hybrid DFT (HSE06) predicts that NaTaF6 [Fm-3m] (+3% biaxial strain in the (111) plane) has a unit-cell parameter a of 8.472 Å, a density of 3.484 g/cm^3, an average nearest-neighbor distance of 1.960 Å, a shortest Ta–neighbor distance in the first coordination shell of 1.907 Å, a longest Ta–neighbour distance in the first coordination sphere of 1.907 Å and a (111) out-of-plane strain of -4.037 %. Experiment gives unstrained NaTaF6 (Fm-3m) a = 8.28 Å (powder X-ray diffraction).

hybrid DFT (HSE06) predicts that Cs$_2$NiF$_4$ [I4/mmm, No. 139] has a density of 5.008 g/cm^3, an average nearest-neighbor distance of 2.309 Å, a unit-cell parameter a of 4.230 Å, a c of 14.85 Å and a ⟨d$_{NN}$⟩ (Ni site, 6-fold coordination) of 2.070 Å.

DFT-PBEsol predicts that LaCoGe [P4/nmm] (spins alternating (100) planes) has a theoretical electronic band gap of 0.0 eV.

vdW-DF2 gives TiFe2Al [P4/mmm] (-1.5% biaxial strain in the (100) plane) a density of electronic states g(E) within roughly 0.2 eV on either side of the Fermi level of 1.222 states/eV per atom, an average Fermi velocity of 1.916 10⁵ m/s, a spin polarisation near the Fermi level of -27.31 %, a maximum local spin moment of 0.190 μB, a ΔE vs. the undeformed cell of 6.326 meV atom⁻¹ and a mean biaxial stress (tension positive) of -5.044 GPa.

r2SCAN+D4 predicts that C3Te2 [Cmce] (at 8 GPa) has a theoretical electronic band gap of 0.0 eV.

MACE-MPA-0 (machine-learned potential) predicts that CsNaMg$_2$P$_2$ [P4mm, No. 99] has a formation energy per atom of -0.6 eV per atom.

PBE+U gives LiGdSn [P63mc] a formation energy per atom of -0.6 eV per atom.

WC gives TlBiS2 [R3m] a V/N of 26 Å^3/atom. Experiment gives TlBiS2 (R-3m) a volume of 26.59 Å³/atom (295 K, diffraction).

PET-OMat-S (machine-learned potential) gives CaLaCo$_4$Ge$_4$ [P4/mmm, No. 123] a lowest zone-centre optic mode frequency (negative when imaginary) of 82.99 cm-1.

DFT-PBEsol gives L10 NiFe [P4/mmm, No. 123] a formation energy per atom of -0.1 eV per atom.

HLE17 predicts that TiNi$_6$Ga [P4/mmm, No. 123] (under +3.6% shear between [100] and [001]) has a density of electronic states g(E) within roughly 0.2 eV on either side of the Fermi level of 0.564 states/eV per atom.

rev-vdW-DF2 gives SbS$_2$ [C2/m, No. 12] (initially C2/m) a formation energy per atom of -0.3 eV per atom.

DFT-PBEsol gives LiHfIrSi [F$\bar{4}$3m, No. 216] an elastic constant C$_{44}$ of 113.5 GPa, a Poisson's ratio (Voigt–Reuss–Hill average) of 0.295, a longitudinal sound velocity v$_l$ (polycrystalline) of 4.989 km s⁻¹, an aggregate shear-wave velocity V$_S$ of 2.689 km s⁻¹ and a Debye temperature derived from elastic moduli of 368.1 K.

DFT (r2SCAN) predicts that In2GaAs3 [Immm] has a V/N of 22 Å^3/atom.

DFT (r2SCAN) gives HgZn3S4 [P3m1] (+2% biaxial strain in the (0001) plane) a static dielectric constant ε$_0$ of 11.

DFT (r2SCAN) predicts that Pb$_2$LaNbO$_6$ [C2/m, No. 12] has a V/N of 16 Å^3/atom.

BEEF-vdW predicts that TiGeSe [P4/nmm] (+1% uniaxial strain along [100]) has a ΔE vs. the undeformed cell of 0.859 meV atom⁻¹ and a uniaxial stress σ (positive in tension) of 1.654 GPa.

r2SCAN+rVV10 predicts that Ba$_4$Pt [Pm$\bar{3}$m, No. 221] has a density of electronic states g(E) within roughly 0.2 eV on either side of the Fermi level of 0.747 states/eV per atom.

rigid-ion Morse (force field) gives Li$_2$BaSiO$_4$ [I$\bar{4}$2m, No. 121] (-2% (100) biaxial strain) a ΔE vs. the undeformed cell of 3.985 meV atom⁻¹ and a mean biaxial stress (tension positive) of -2.711 GPa.

DFT (r2SCAN) predicts that CrPd$_3$ [I4/mmm, No. 139] has a V/N of 15 Å^3/atom.

DFT-PBEsol gives layered perovskite K$_2$SrTa$_2$O$_7$ (uniaxially strained by -3% along [110]) a theoretical electronic band gap of 2.1 eV. Experiment gives unstrained K2SrTa2O7 (I4/mmm) a band gap of 3.8 eV (powder, diffuse reflectance).

HSE06+D3 gives CO$_2$ phase I (uniaxially strained by +3% along [110]) a V/N of 15 Å^3/atom. Experiment gives unstrained CO2 (Pa-3) a volume of 14.82 Å³/atom (150 K, diffraction).

DFT (r2SCAN) gives Sn3Pb3STe5 [Cm] (-2.4% biaxial strain in the (001) plane) a V/N of 32 Å^3/atom.

PET-MAD-S 1.6+D3(BJ) (machine-learned potential) predicts that SrCuSBr [P4/nmm, No. 129] (remark: without LO-TO splitting) has a maximum zone-center phonon frequency (no LO-TO splitting) of 200 cm-1.